First-principles data

Task: estimate the vdW-DF-C09 result for AlRu2Nb3 (space group P4/mmm, #123).
Answer: density of states within about 0.2 eV of the Fermi level 0.776 states/eV per atom

Q: What does LAK give for AlB2N2P (space group P3m1, #156)?
A: The formation energy is -0.67 eV/atom.

Task: estimate the GGA-PBEsol result for InSnAu2 (space group P3m1, #156).
Answer: resistivity times mean free path, ρλ (along c) 9.009 10⁻¹⁶ Ω m²

Q: What does HSE give for zinc-blende indium monophosphide (ε_[111] = +2%, uniaxial)?
A: The calculated band gap is 1.19 eV.
Experiment gives unstrained InP (F-43m) a band gap of 1.35 eV (300 K).

Task: estimate the PET-MAD-S 1.6 (machine-learned potential) result for AlB2-type titanium diboride (ε_[1-100] = +1.2%, uniaxial).
Answer: energy relative to the unstrained cell 1.878 meV/atom and uniaxial stress, positive in tension 5.924 GPa

Q: What does PET-OMat-S (machine-learned potential) give for Ta3VC2 (space group P3m1)?
A: The bulk modulus is 230 GPa.

Task: estimate the HSE06@PBE result for 3C-carborundum (space group F-43m, #216) (biaxially strained by +3% in the (110) plane).
Answer: calculated smallest direct gap 5.272 eV
As measured, unstrained SiC (3C, F-43m) has a smallest direct gap of 5.8 eV (X5v-X1c critical point transition, assigned with band calculation, reflectivity).

Task: estimate the GW (G₀W₀@PBE) result for B2NP (space group P-4m2, #115) (biaxially strained by -1.5% in the (001) plane).
Answer: calculated band gap 1.95 eV

Q: What does r²SCAN give for rock-salt lead monoselenide (space group Fm-3m, #225) (ε_[001] = +3.6%, uniaxial)?
A: The volume is 30.2 Å³/atom.
When unstrained PbSe (Fm-3m) is measured, the volume is 28.45 Å³/atom (120 K, diffraction).

Task: estimate the GGA-PBEsol result for Bi2Mg2Ca (space group P-3m1, #164) (pressurized to 2 GPa).
Answer: elastic constant C13 28.54 GPa, elastic constant C33 71.39 GPa, elastic constant C44 30.33 GPa, Poisson's ratio (Hill average) 0.262, longitudinal speed of sound in a polycrystal 3.683 km/s and transverse speed of sound in a polycrystal 2.092 km/s

Task: estimate the r²SCAN result for W3Nb2 (space group R-3m).
Answer: density of states within about 0.2 eV of the Fermi level 0.435 states/eV per atom, shear modulus (Hill average) 100.4 GPa, Young's modulus (Hill average) 266.5 GPa, elastic constant C11 389.9 GPa, elastic constant C12 182.6 GPa and elastic constant C13 204.6 GPa

Task: estimate the GGA-PBEsol result for AlLiGeO4 (space group I-4, #82).
Answer: volume 12.2 Å³/atom
In experiments on AlLiGeO4 (R-3), the volume is 11.98 Å³/atom (diffraction).

Task: estimate the GGA-PBE result for NbMo (space group Cmme).
Answer: density of states within about 0.2 eV of the Fermi level 0.656 states/eV per atom and mean Fermi velocity 6.121 10⁵ m/s

Task: estimate the GGA-PBE result for AlIn2PAs2 (space group I-4m2, #119).
Answer: hole mass (harmonic mean over directions) 0.080 m_e

Q: What does PET-OMAD-S (machine-learned potential) give for potassium lanthanum sulfide (space group R-3m, #166)?
A: The bulk modulus is 37 GPa.

Q: What does GGA-PBE give for rock-salt PbTe (space group Fm-3m)?
A: The volume is 35.7 Å³/atom.
When it is measured, the volume is 33.90 Å³/atom (diffraction).

Q: What does DFT-LDA give for MgLiP (space group F-43m, #216) (constrained to the LiMgAs lattice)?
A: The calculated smallest direct gap is 2.040 eV.

Task: estimate the GGA-PBE result for pyrite-type ruthenium(IV) sulfide.
Answer: volume 15.0 Å³/atom
In the lab, it shows a volume of 14.72 Å³/atom (diffraction).

Task: estimate the PBE+D3 result for rock-salt boron monophosphide.
Answer: density of states within about 0.2 eV of the Fermi level 0.372 states/eV per atom, mean Fermi velocity 10.89 10⁵ m/s and energy relative to the wurtzite structure 1057 meV/atom

Q: What does GGA-PBEsol give for RbLiI2 (space group P4/mmm)?
A: The density is 3.618 g/cm³, the mean distance to the nearest neighbour is 3.408 Å, the mean distance from Rb to its 6 nearest neighbours is 3.412 Å and the mean distance from Li to its 6 nearest neighbours is 3.412 Å.

Q: What does r²SCAN give for MgO (space group Fm-3m) (+1.5% shear strain between [001] and [110])?
A: The mean electron effective mass is 0.37 m_e.

Task: estimate the GGA-PBEsol result for marcasite-type iron diselenide (ε_[001] = -2%, uniaxial).
Answer: calculated smallest direct gap 0.830 eV

Q: What does vdW-DF-C09 give for CdTi2 (space group I4/mmm, #139) (biaxially strained by -0.8% in the (001) plane)?
A: The volume is 17.5 Å³/atom.
In the lab, unstrained CdTi2 (I4/mmm) shows a volume of 18.36 Å³/atom (diffraction).

Task: estimate the r²SCAN result for rock-salt zirconium(III) nitride (space group Fm-3m, #225).
Answer: volume 12.1 Å³/atom
Experiment gives it a volume of 11.99 Å³/atom (diffraction).